Computed values

* Ge$_3$SeTe$_2$ (space group P3m1): r2SCAN+rVV10 elastic constant C13 22.33 GPa, elastic constant C33 38.25 GPa, elastic constant C44 33.16 GPa, Poisson's ratio (Hill average) 0.213, longitudinal speed of sound in a polycrystal 3.526 km/s, transverse speed of sound in a polycrystal 2.130 km/s
* Mn$_2$In$_3$ (space group P4/m): DFT-PBEsol (remark: not the ground state) elastic constant C13 52.80 GPa, elastic constant C33 100.2 GPa, elastic constant C44 41.66 GPa, largest spin moment on one atom 3.196 μB, Poisson's ratio (Hill average) 0.302, longitudinal speed of sound in a polycrystal 3.707 km/s
* RuFe$_2$AlC (space group P4/mmm): DFT-PBEsol elastic constant C13 19.84 GPa, elastic constant C33 428.6 GPa, elastic constant C44 89.96 GPa, largest spin moment on one atom 1.434 μB, magnetocrystalline anisotropy (positive for an easy axis) -0.040 meV/atom, magnetocrystalline anisotropy per volume (positive for an easy axis) -0.580 MJ/m³
* CrFe$_2$Ni$_9$ (space group P4/mmm): DFT-r2SCAN elastic constant C13 154.7 GPa, elastic constant C33 284.5 GPa, elastic constant C44 149.6 GPa, largest spin moment on one atom 3.208 μB, Poisson's ratio (Hill average) 0.275, longitudinal speed of sound in a polycrystal 6.211 km/s
* CrIr (space group P4/mmm), at the lattice parameters of VIr: DFT-PBEsol elastic constant C13 167.8 GPa, elastic constant C33 449.0 GPa, elastic constant C44 204.3 GPa, largest spin moment on one atom 0.000 μB, Poisson's ratio (Hill average) 0.227, longitudinal speed of sound in a polycrystal 5.662 km/s
* CaSrSTe (space group R3m): DFT-PBEsol elastic constant C13 31.40 GPa, elastic constant C33 76.17 GPa, elastic constant C44 37.30 GPa, Poisson's ratio (Hill average) 0.239, longitudinal speed of sound in a polycrystal 4.512 km/s, transverse speed of sound in a polycrystal 2.641 km/s
* CdZnTe2 (space group P4/mmm): N12 elastic constant C13 33.52 GPa, elastic constant C33 86.81 GPa, elastic constant C44 14.95 GPa, Poisson's ratio (Hill average) 0.333, longitudinal speed of sound in a polycrystal 3.308 km/s, transverse speed of sound in a polycrystal 1.655 km/s
* manganese monogermanide (MnGe) (space group P6/mmm): DFT-r2SCAN elastic constant C13 47.01 GPa, elastic constant C33 240.6 GPa, elastic constant C44 68.19 GPa, largest spin moment on one atom 2.471 μB, Poisson's ratio (Hill average) 0.225, longitudinal speed of sound in a polycrystal 5.879 km/s [expt.: MnGe (B20, P213): ordered moment = 1.81 μB (for Mn, neutron powder diffraction)]
* Sr$_2$CoAl (space group R3m): DFT-r2SCAN elastic constant C13 9.74 GPa, elastic constant C33 36.31 GPa, elastic constant C44 4.30 GPa, Poisson's ratio (Hill average) 0.358, longitudinal speed of sound in a polycrystal 3.259 km/s, transverse speed of sound in a polycrystal 1.532 km/s
* ZrGa$_3$ (space group I4/mmm): DFT-PBEsol elastic constant C13 52.15 GPa, elastic constant C33 202.8 GPa, elastic constant C44 82.79 GPa, Poisson's ratio (Hill average) 0.204, longitudinal speed of sound in a polycrystal 5.453 km/s, transverse speed of sound in a polycrystal 3.325 km/s
* CdAlSbSe (space group R3m): DFT-r2SCAN elastic constant C13 31.95 GPa, elastic constant C33 100.8 GPa, elastic constant C44 20.37 GPa, Poisson's ratio (Hill average) 0.304, longitudinal speed of sound in a polycrystal 4.178 km/s, transverse speed of sound in a polycrystal 2.217 km/s
* Ce2NOCl (space group P3m1): DFT-PBEsol elastic constant C13 37.81 GPa, elastic constant C33 88.83 GPa, elastic constant C44 43.61 GPa, largest spin moment on one atom 0.787 μB, Poisson's ratio (Hill average) 0.270, longitudinal speed of sound in a polycrystal 4.556 km/s
* PtPd$_2$Tl (space group P4/mmm): DFT-r2SCAN elastic constant C13 151.6 GPa, elastic constant C33 197.0 GPa, elastic constant C44 61.24 GPa, Poisson's ratio (Hill average) 0.390, longitudinal speed of sound in a polycrystal 3.787 km/s, transverse speed of sound in a polycrystal 1.609 km/s
* CaCoPdGe$_2$ (space group I$\bar{4}$m2): DFT-HSE06 elastic constant C13 70.68 GPa, elastic constant C33 145.1 GPa, elastic constant C44 39.93 GPa, largest spin moment on one atom 1.915 μB, Poisson's ratio (Hill average) 0.298, longitudinal speed of sound in a polycrystal 4.722 km/s
* RuPtAl$_2$ (space group P4/mmm): DFT-PBEsol elastic constant C13 152.7 GPa, elastic constant C33 336.0 GPa, elastic constant C44 124.6 GPa, Poisson's ratio (Hill average) 0.267, longitudinal speed of sound in a polycrystal 5.955 km/s, transverse speed of sound in a polycrystal 3.357 km/s
* Pt$_4$Co$_4$Al (space group I4/mmm): DFT-r2SCAN elastic constant C13 171.8 GPa, elastic constant C33 299.3 GPa, elastic constant C44 123.7 GPa, largest spin moment on one atom 2.047 μB, orbital moment of the most magnetic element 0.059 μB, Poisson's ratio (Hill average) 0.309